{"compound": "chalcopyrite copper aluminum telluride", "system": "point defect Ta_Al, 1/8 substitution", "method": "HSE06", "calculated largest energy gap near the Fermi level [eV]": 1.235, "calculated highest occupied to lowest unoccupied eigenvalue gap [eV]": 1.235, "net spin magnetization integrated over the cell [Bohr magnetons]": 2, "max. atomic spin moment m_s [Bohr magnetons]": 1.322, "measured": "undoped CuAlTe2 (I-42d): band gap = 2.06 eV"}
{"compound": "LaTiNO2", "space_group": "I212121", "system": "Cl substituting for O (5-fold site), 25% Cl", "method": "WC", "calculated largest energy gap near the Fermi level [eV]": 1.104, "calculated highest occupied to lowest unoccupied eigenvalue gap [eV]": 0.000}
{"compound": "indium pyrosilicate", "space_group": "C2/m", "system": "point defect Pb_In, 1/6 substitution", "method": "r2SCANh", "calculated largest energy gap near the Fermi level [eV]": 2.331, "calculated highest occupied to lowest unoccupied eigenvalue gap [eV]": 1.040, "net spin magnetization integrated over the cell [Bohr magnetons]": 1, "max. atomic spin moment m_s [Bohr magnetons]": 0.290}
{"compound": "K2NaFeF6", "space_group": "Fm-3m", "system": "neutral Na vacancy, 40-atom cell", "method": "DSH", "calculated largest energy gap near the Fermi level [eV]": 5.423, "net spin magnetization integrated over the cell [Bohr magnetons]": 19, "max. atomic spin moment m_s [Bohr magnetons]": 4.547}
{"compound": "PdTeO₃", "space_group": "P2₁/m", "method": "r²SCAN", "calculated largest energy gap near the Fermi level [eV]": 0.789, "calculated highest occupied to lowest unoccupied eigenvalue gap [eV]": 0.789}
{"compound": "Sr₂Sn₃O₈", "space_group": "C2/m", "system": "point defect P_O (site 2 of 3), 1/16 substitution", "method": "ωB97X", "calculated largest energy gap near the Fermi level [eV]": 6.520, "calculated highest occupied to lowest unoccupied eigenvalue gap [eV]": 6.520, "net spin magnetization integrated over the cell [Bohr magnetons]": 1, "max. atomic spin moment m_s [Bohr magnetons]": 0.379}
{"compound": "chalcopyrite silver aluminium telluride", "method": "GW (G₀W₀@r2SCAN)", "calculated largest energy gap near the Fermi level [eV]": 2.059, "calculated highest occupied to lowest unoccupied eigenvalue gap [eV]": 2.059, "measured": "band gap = 2.27 eV (chalcopyrite, direct)"}
{"compound": "Ag2InAsTe4", "space_group": "I-4", "method": "vdW-DF2", "calculated largest energy gap near the Fermi level [eV]": 0.532, "calculated highest occupied to lowest unoccupied eigenvalue gap [eV]": 0.532}
{"compound": "KTaO3", "space_group": "Pm-3m", "method": "HSE06", "calculated largest energy gap near the Fermi level [eV]": 3.503, "calculated highest occupied to lowest unoccupied eigenvalue gap [eV]": 3.503, "measured": "band gap = 3.5 eV (perovskite)"}
{"compound": "Hf₂Sn₂Ge₄SO₁₅", "space_group": "Cm", "system": "long dopant–dopant distance", "method": "HSE12+SOC", "calculated largest energy gap near the Fermi level [eV]": 2.667, "calculated highest occupied to lowest unoccupied eigenvalue gap [eV]": 2.667}
{"compound": "Sc₃In₃Ga₂N₈", "space_group": "Cm", "method": "HLE17", "calculated largest energy gap near the Fermi level [eV]": 1.522, "calculated highest occupied to lowest unoccupied eigenvalue gap [eV]": 1.522}
{"compound": "lanthanum diselenide", "space_group": "C2/m", "system": "point defect Vac_La⁰, 24-atom host supercell", "method": "PBEsol", "calculated largest energy gap near the Fermi level [eV]": 1.132, "calculated highest occupied to lowest unoccupied eigenvalue gap [eV]": 0.000, "measured": "LaSe2 (P21/c): band gap = 1.06 eV (film, optical transmission)"}